First-principles data

At the HISS+SOC level, SnGe5Si2 (space group Cmm2, #35) (+4.5% biaxial strain parallel to (001)) shows an elastic strain energy of 40.62 meV atom⁻¹ and a mean biaxial stress (tension positive) of 5.901 GPa.

At the GGA-PBEsol level, FeWF6 (space group Fm-3m) shows a magnetic moment of 0.2 μ_B/atom.

Measurements on unstrained InP (F-43m) find a volume of 25.27 Å³/atom (diffraction). According to r2SCAN0, WZ indium monophosphide (uniaxial strain ε = -0.75% along [1-100]) has a volume of 25 Å³ per atom.

According to Stillinger-Weber (force field), Cd7S4Se3 (space group R3m, #160) has a Voigt–Reuss–Hill shear modulus of 36.67 GPa, a Young's modulus E in the Hill approximation of 90.79 GPa, a single-crystal elastic constant C11 of 108.7 GPa, a single-crystal elastic constant C12 of 34.47 GPa, a single-crystal elastic constant C13 of 30.10 GPa and a single-crystal elastic constant C33 of 113.1 GPa.

Experiment gives In0.25Ga0.75As (alloy, F-43m) a band gap of 1.18 eV (film, strained on GaAs, optical measurement). According to HSE, InGa3As4 (space group Pmm2) has a calculated direct band gap of 0.889 eV.

At the r2SCAN+SOC level, In2Sn2IBr5 (space group Cm, #8) shows a formation energy referenced to the C2/m phases of InSnI3 and InSnBr3 of 2.633 meV atom⁻¹.

At the HSE level, HfIrGa (space group F-43m) shows a calculated band gap of 0.0 eV.

At the vdW-DF-cx level, HfTeH2 (space group R3m, #160) shows a calculated band gap of 0.3 eV.

According to r2SCAN50, Li2ZnSiSe4 (space group I-4, #82) (lattice parameters set to Li2CdSiSe4 values) has a calculated band gap of 6.2 eV.

At the SG4 level, RuPt5Al6 (space group C2/m, #12) shows a volume of 14 Å³ per atom.

At the DD-RSH-CAM level, Rb3TlCl4 (space group I4/mmm, #139) (+3% biaxial strain parallel to (100)) shows a calculated band gap of 6.7 eV.

At the r²SCAN level, Li2InAlSeS3 (space group Cm, #8) shows an E_form of -1.3 eV per atom.

According to GGA-PBEsol, Zr2Pt2PbSi (space group R3m, #160) has a volume of 20 Å³ per atom.

According to HSE, Ag2ZrTeO6 (space group R3, #146) (remark: without LO-TO splitting) has a highest optical phonon frequency at Γ of 695 1/cm.

Experimentally, unstrained In2S3 (β, I41/amd) has a band gap of 2.0 eV. According to HSE, diindium trisulfide (space group Imm2, #44) (uniaxial strain ε = -1% along [100]) has a calculated band gap of 1.9 eV.

At the r2SCAN+rVV10 level, SiGe2P4 (space group Fd-3m, #227) shows a volume of 18 Å³ per atom.

At the AM05 level, Pb2SnS3 (space group Immm, #71) (+1% biaxial strain parallel to (010)) shows a volume of 26 Å³ per atom.

At the r²SCAN level, MoRh6Sn (space group P4/mmm, #123) shows an electronic DOS in a window of about ±0.2 eV centered on the Fermi energy of 0.634 states/eV per atom.

At the GGA-PBEsol level, SrGeF (space group R-3m) shows a volume of 20 Å³ per atom.

According to r²SCAN, Ru2CoAl4 (space group R-3m, #166) (remark: without LO-TO splitting) has a highest optical phonon frequency at Γ of 351 1/cm.

At the GGA-PBEsol level, BaRhZn2 (space group R-3m) shows a single-crystal elastic constant C33 of 86.78 GPa, a single-crystal elastic constant C44 of 9.73 GPa, a Voigt-Reuss-Hill Poisson ratio ν_VRH of 0.379, a longitudinal wave speed cL in a polycrystal of 3.483 km/s, a shear sound speed (polycrystalline) of 1.538 km/s and a θD^el of 182.5 K.

According to PBEsol+DMFT, Ca3VO4 (space group P2/c, #13) has a max. long-lived d moment (PM state) of 2.930 μB and a max. instantaneous d moment of 3.001 μB.

According to r²SCAN, Mg3ZnO4 (space group Pmmm, #47) ([010] axis strained by -3%, remaining dimensions unchanged) has a mean nearest-neighbour distance of 2.044 Å, a shortest bond length from Mg to its first coordination sphere of 2.044 Å and a largest Mg–ligand distance in the first coordination shell of 2.113 Å.

At the HISS level, RuGe (space group P6/mmm) (remark: without LO-TO splitting) shows a highest optical phonon frequency at Γ of 318 1/cm.